crystal & space group & case & method & remark & result & experimental value \\
\hline
Mn2BiCl & P3m1 & - & PBE & - & calculated band gap 0.22 eV & - \\
HfSe2 & P63/mmc & - & rev-vdW-DF2 & - & formation energy -1.20 eV per atom & - \\
TiW2CN2 & P3m1 & under an applied pressure of 2 GPa & r²SCAN & - & calculated band gap 0.00 eV & - \\
MgBi2TiO6 & R-3 & biaxially strained by +1% in the (0001) plane & PBEsol & - & calculated smallest direct gap 2.448 eV & - \\
Bi2Te2ClI & P3m1 & - & PBE+D3(BJ) & - & elastic constant C33 26.44 GPa; elastic constant C44 11.46 GPa; Poisson's ratio (Hill average) 0.268 & - \\
Mg2Hg3Zn3S8 & P3m1 & biaxially strained by +1% in the (0001) plane & PBE & - & strain normal to the (0001) plane -0.759 % & - \\
MnNiSe2 & P-3m1 & - & PBE+SOC & - & density of states within about 0.2 eV of the Fermi level 0.445 states/eV per atom; mean Fermi velocity 3.384 10⁵ m/s; largest spin moment on one atom 3.506 μB & - \\
YHfC2 & R-3m & - & PET-MAD-S 1.6 (machine-learned potential) & - & lowest optical phonon at the zone centre (negative if imaginary) 140.7 cm⁻¹ & - \\
Be3MnCoZn3 & P-4m2 & - & PBE & - & density of states within about 0.2 eV of the Fermi level 0.506 states/eV per atom; spin polarisation near the Fermi level 9.26 %; largest spin moment on one atom 2.029 μB & - \\
SnPbGe2 & R3m & -0.5% uniaxial strain along [0001] & PBE & - & mean transverse strain 0.107 % & - \\
KLaNbRuO6 & F-43m & - & MACE-MPA-0 (machine-learned potential) & - & formation energy -2.38 eV per atom & - \\
Sc2InN3 & I4/mmm & - & PET-OMat-S (machine-learned potential) & - & bulk modulus 179 GPa & - \\
Pb3ZrNb2O9 & P4/mmm & +2% biaxial strain in the (001) plane, other dimensions held & r²SCAN & - & mean distance to the nearest neighbour 2.228 Å; shortest distance from Zr to its first shell of neighbours 2.086 Å; longest distance from Zr to its first shell of neighbours 2.113 Å & - \\
Sb2GaAs3 & P3m1 & - & WC & - & calculated band gap 0.00 eV & - \\
FeCoPdNi & Pmmm & in the unit cell of FePtPdNi & MS2 & - & density of states within about 0.2 eV of the Fermi level 0.476 states/eV per atom; mean Fermi velocity 4.795 10⁵ m/s; spin polarisation near the Fermi level -27.49 %; largest spin moment on one atom 3.140 μB & - \\
3R-MoSe2 & - & - & PBE+D3(BJ) & - & electron effective mass 0.55 electron masses & MoSe2 (P63/mmc): electron mass 0.8 m_e (monolayer) \\
SrCdAsI & Pmm2 & - & PBEsol0 & - & calculated band gap 2.16 eV & - \\
calcite-type ScBO3 & - & - & vdW-DF-cx & doubtful & hole mass (harmonic mean over directions) 1.696 m_e & - \\
Sn2Pb3Si3 & P3m1 & - & MACE-MPA-0 (machine-learned potential) & - & volume 31.3 Å³ per atom & - \\
AgAu3O2 & R-3m & biaxially strained by -0.75% in the (0001) plane & TPSS & - & calculated smallest direct gap 1.114 eV & - \\
PbGe4Se5 & I4/mmm & - & PET-OMat-S (machine-learned potential) & - & volume 24.8 Å³ per atom & - \\
AgAsSe2 & R-3m & under an applied pressure of 1 GPa & r2SCAN+D3(BJ) & - & volume 20.7 Å³ per atom & AgAsSe2 (R-3m) at ambient pressure: volume 22.54 Å³/atom (diffraction) \\
AgCoCuBi & P3m1 & - & WC & - & density of states within about 0.2 eV of the Fermi level 0.808 states/eV per atom; mean Fermi velocity 2.477 10⁵ m/s; spin polarisation near the Fermi level -35.97 %; largest spin moment on one atom 0.959 μB & - \\
Zn5S4Se & Cm & - & r²SCAN & - & formation energy -0.95 eV per atom & - \\